{"formula": "Y₂Pd₂Co", "sg": "Immm", "case": "under 15 GPa", "xc": "AM05", "density of states within about 0.2 eV of the Fermi energy [states/eV per atom]": 0.847}
{"formula": "CaSc₂O₄ (calcium scandate)", "sg": "Pnma", "xc": "HSE06", "computed E_g [eV]": 5.22}
{"formula": "V6C3O", "sg": "R3", "xc": "PET-OMAD-S (machine-learned potential)", "remark": "without LO-TO splitting", "highest optical phonon frequency at Γ [cm-1]": 725}
{"formula": "Sr2RhCdN", "sg": "P4/mmm", "case": "-1% uniaxial strain along [001]", "xc": "SevenNet-l3i5 (machine-learned potential)", "elastic strain energy [meV per atom]": 0.751, "σ (uniaxial, tension positive) [GPa]": -1.037}
{"formula": "ST12 silicon", "xc": "optPBE-vdW", "photon energy at which the absorption coefficient reaches 10 μm⁻¹ [eV]": 1.822, "589 nm reflectivity [%]": 58.61, "real part of the complex refractive index at 589 nm": 7.085, "extinction coefficient κ (λ = 589 nm)": 1.763, "real part of the complex refractive index at 193 nm": 0.754, "extinction coefficient κ (λ = 193 nm)": 2.665, "experiment": "Si (Fd-3m): refractive index 3.4 (infrared)"}
{"formula": "CuNbO₃", "sg": "P2₁/c", "xc": "PBE0", "photon energy at which the absorption coefficient reaches 10 μm⁻¹ [eV]": 3.000, "589 nm reflectivity [%]": 21.86, "real part of the complex refractive index at 589 nm": 2.756, "extinction coefficient κ (λ = 589 nm)": 0.000, "real part of the complex refractive index at 193 nm": 2.523, "extinction coefficient κ (λ = 193 nm)": 0.560}
{"formula": "Y4SeO2", "sg": "R-3m", "xc": "r²SCAN", "density of states within about 0.2 eV of the Fermi energy [states/eV per atom]": 0.431}
{"formula": "Ag₂InBi₃", "sg": "Amm2", "xc": "PBEsol", "heat of formation [eV per atom]": 0.09}
{"formula": "Sc₂B₃N₅", "sg": "I-4m2", "xc": "MACE-MPA-0 (machine-learned potential)", "wavenumber of the lowest-lying optical phonon at the Brillouin zone centre (negative if imaginary) [cm-1]": -100.7}
{"formula": "CS₂ (carbon disulphide)", "sg": "Pbcn", "case": "under 1 GPa", "xc": "rVV10", "computed E_g [eV]": 2.26}
{"formula": "Mg₃Y₃RhAgZn", "sg": "P-6", "xc": "PBEsol", "volume per atom [A^3/atom]": 21.7}
{"formula": "AgPtB", "sg": "P-3m1", "case": "under uniaxial strain of -1% in the [11-20] direction", "xc": "r²SCAN", "mean transverse strain ε_trans [%]": 0.920}
{"formula": "La₃Y₃P₂As₄", "sg": "C2", "xc": "HSE06", "density of states within about 0.4 eV of the Fermi energy [states/eV per atom]": 0.060}
{"formula": "Mg2Co2Ga3", "sg": "C2/m", "case": "+2% biaxial strain in the (001) plane", "xc": "PBEsol", "density of states within about 0.2 eV of the Fermi energy [states/eV per atom]": 0.602, "elastic strain energy [meV per atom]": 4.154, "average in-plane normal stress (+ tensile, − compressive) [GPa]": 2.174}
{"formula": "Sb₈Se₅STe₆", "sg": "Cm", "case": "under uniaxial strain of +3% in the [100] direction", "xc": "rev-vdW-DF2", "volume per atom [A^3/atom]": 30.0}
{"formula": "Cr₂PdTe₆", "sg": "P-31m", "case": "under 8 GPa", "xc": "WC", "magnetic moment per atom [Bohr magnetons per atom]": 0.54}
{"formula": "LaZr₂Si", "sg": "Cmcm", "xc": "HSE06", "heat of formation [eV per atom]": -0.47}
{"formula": "MgAl₂PbO₆", "sg": "R3", "case": "cell parameters taken from MgAl₂GeO₆", "xc": "r²SCAN", "Hill shear modulus [GPa]": 133.9, "VRH Young's modulus [GPa]": 347.2, "elastic stiffness coefficient c11 [GPa]": 516.3, "elastic stiffness coefficient c12 [GPa]": 249.3, "elastic stiffness coefficient c13 [GPa]": 173.4}
{"formula": "GaAl₆BN₈", "sg": "P3m1", "xc": "r²SCAN", "hole effective mass (harmonic mean over directions) [m0]": 0.744}
{"formula": "L12 TiIr₃", "xc": "MS-B86bl", "volume per atom [A^3/atom]": 14.1, "experiment": "volume 14.36 Å³/atom (diffraction)"}
{"formula": "CaHF (calcium hydride fluoride)", "sg": "P-43m", "xc": "DSH", "photon energy at which the absorption coefficient reaches 10 μm⁻¹ [eV]": 6.596, "589 nm reflectivity [%]": 4.987, "real part of the complex refractive index at 589 nm": 1.575, "extinction coefficient κ (λ = 589 nm)": 0.000, "real part of the complex refractive index at 193 nm": 1.961, "extinction coefficient κ (λ = 193 nm)": 0.005}
{"formula": "P₂S₃ (diphosphorus trisulfide)", "sg": "Pnma", "xc": "CAM-B3LYP", "remark": "doubtful", "589 nm reflectivity [%]": 25.67, "real part of the complex refractive index at 589 nm": 3.054, "extinction coefficient κ (λ = 589 nm)": 0.000}
{"formula": "Y₃As₂Bi", "sg": "P-3m1", "xc": "PBEsol", "heat of formation [eV per atom]": -1.36}
{"formula": "ordered GeSe₀.₅Te₀.₅", "sg": "Pmn2₁", "xc": "SCAN", "m_e* [m0]": 0.32}